Simulation summary

Task: estimate the DFT-PBEsol result for orthorhombic TiVSi4 (110) [F222] (slab thickness = 4.0 Å).
Answer: work function 4.03 eV

Q: What does BLYP+D3(BJ) give for cubic SnS2 (001) [Fd-3m] (slab thickness = 10.6 Å)?
A: The electron affinity is 4.87 eV.
When SnS2 (2H polytype, hexagonal layered, P-3m1) is measured, the electron affinity is 4.16 eV (single crystal, (001) face, 300 K, IPES and XPS secondary electron cut-off).

Task: estimate the DFT-PBEsol result for a Zn-on-Al substitution (Zn_Al) in orthorhombic GaAlN2 [Pmc21] (1/8 substitution) (remark: doubtful: it includes the strain energy of another functional's geometry).
Answer: substitution energy 4.49 eV

Q: What does PET-OMat-S (machine-learned potential) give for the (11-20) surface of CdZn4Se5 [R3m] (6.1 Å film)?
A: The surface energy is 0.30 J/m2.

Q: What does SevenNet-l3i5 (machine-learned potential) give for rhombohedral HfTaO4 (11-20) [R-3m] (slab thickness = 7.1 Å)?
A: The surface energy is 1.04 J/m2.

Q: What does vdW-DF-C09 give for the (11-20) surface of ferroelectric LiTaO3 [R3c] (10.3 Å film)?
A: The theoretical band gap is 3.41 eV.
Experiment gives bulk LiTaO3 (R3c) a band gap of 4.5 eV (UV absorption edge).

Q: What does PET-MAD-S 1.6 (machine-learned potential) give for Pb5S4Se [C2/m]?
A: The lowest optical phonon at the zone centre (negative if imaginary) is 38.10 cm⁻¹.

Q: What does PBE+D3(BJ) give for monoclinic Ga5PN3As [Cm]?
A: The density of states within about 0.4 eV of the Fermi level is 0.039 states/eV per atom.

Task: estimate the vdW-DF result for the (11-20) surface of Sc2CuGeN4 [P-6m2] (6.8 Å film) (remark: doubtful: it includes the strain energy of another functional's geometry).
Answer: surface energy 0.58 J/m2

Task: estimate the hybrid DFT (HSE06) result for a nanosheet of AlN.
Answer: theoretical band gap 3.97 eV

Task: estimate the DFT (r2SCAN) result for neutral Zr on the Pb site (Zr_Pb) in orthorhombic Pb2ZrTiO6 [Pmm2] (30 atoms per supercell).
Answer: largest spin moment on one atom 0.381 μB

Task: estimate the rev-vdW-DF2 result for a nanosheet of orthorhombic BN [Fmm2] (number of layers: 1).
Answer: cleavage energy 0.34 J/m2

Q: What does SCAN give for HfPtSi [Pnma]?
A: The theoretical gap between filled and empty levels is 0.000 eV.

Q: What does DFT (LDA) give for monoclinic InGa2AlSb4 [Cm]?
A: The volume is 29.3 Å³/atom.

Task: estimate the DFT (r2SCAN) result for the neutral O vacancy (V_O) in cubic Na2MoO4 [Fd-3m] (28 atoms per supercell).
Answer: theoretical widest gap near the Fermi level 2.761 eV and theoretical gap between filled and empty levels 1.823 eV
Experimentally, undoped Na2MoO4 (Fd-3m) has an optical gap of 4.57 eV (absorption edge from [F(R)hv]^2 plot, UV-Vis diffuse reflectance).

Q: What does DFT-PBE give for a La-on-Zr substitution (La_Zr) in hexagonal ZrSiC2 [P63mc] (1/8 substitution)?
A: The lattice constant a is 3.376 Å, the lattice constant c is 11.17 Å, the mean distance from the doped site to its 4 nearest neighbours is 2.362 Å and the change in volume per atom is 2.097 %.